DFT results

## Sn2SiGe3 [P3m1]
GGA-PBEsol results
ΔHf: 0.1 eV atom⁻¹

## Cs2Cu2TiSe4 [P42/mcm]
PET-MAD-S 1.6 (machine-learned potential) results
volume per atom: 27 Å³ per atom
observed: volume = 27.08 Å³/atom (153 K, diffraction)

## Cd4BeTe5 [R3m]
GGA-PBEsol results
volume per atom: 32 Å³ per atom

## CdSn3S3Te [Pmm2]
GGA-PBE results
ΔHf: -0.3 eV atom⁻¹

## GaAlN2 [P3m1], -2.4% biaxial strain in the (11-20) plane
GW (G0W0 from PBE) results
computed energy gap: 4.1 eV

## MnFe2Ni3 [P4/mmm]
GGA-PBE results
ΔHf: 0.0 eV atom⁻¹

## TiWCo4 [F-43m]
GGA-PBE results
magnetic moment per atom: 0.2 μB per atom

## Mo4MnFeB4 [P4/m]
SevenNet-0 (machine-learned potential) results
volume per atom: 11 Å³ per atom

## GeSiO4 [C2], +0.8% biaxial strain in the (001) plane
GGA-PBE results
volume per atom: 16 Å³ per atom

## NiAs-type BaO [P63/mmc]
GGA-PBEsol results
volume per atom: 20 Å³ per atom

## Rh2S3 [R-3c], at 3 GPa
vdW-DF results
computed energy gap: 0.4 eV
observed: Rh2S3 (Pbcn) at ambient pressure: band gap = 0.8 eV (300 K, thermal activation)

## NiSe, sheet
GGA-PBEsol results
remark: without LO-TO splitting
maximum zone-center phonon frequency (no LO-TO splitting): 278 cm⁻¹